| crystal | space group | system | functional | remark | result | experimental value |
|---|---|---|---|---|---|---|
| NaAuRe₂O₈ | No. 82 | under 1.5 GPa | GGA-PBE | - | theoretical min. direct gap 1.238 eV | - |
| Li₃PS₄ (lithium tetrathiophosphate) | No. 121 | - | HSE06 hybrid DFT | - | theoretical min. direct gap 3.983 eV | - |
| GaAl3B2P6 | Cm | -4.5% biaxial strain in the (100) plane, other dimensions held | GGA-PBE | - | hole eff. mass (directional harmonic avg.) 0.408 mₑ; elastic strain energy 54.91 meV atom⁻¹; half-trace of the in-plane stress tensor (compression negative) -12.19 GPa | - |
| SiC (carborundum) | No. 24 | - | GFN1-xTB (tight binding) | - | Debye temperature from elastic constants 802.7 K | SiC (phase not stated): Debye temperature 1200 K (298 K) |
| AlB₃N₄ | No. 44 | under 4.5 GPa | r2SCAN meta-GGA | doubtful | electron band mass 0.82 mₑ | - |
| CsBaI₃ | No. 221 | - | AM05 | - | atomic volume 57 Å³ per atom | - |
| Au₄NCl | No. 119 | - | r2SCAN meta-GGA | - | atomic volume 19 Å³ per atom | - |
| SnO (tin(II) oxide) | No. 31 | -1% biaxial strain parallel to (010) | r²SCAN+rVV10 | - | atomic volume 19 Å³ per atom | unstrained SnO (P4/nmm): volume 17.48 Å³/atom (diffraction) |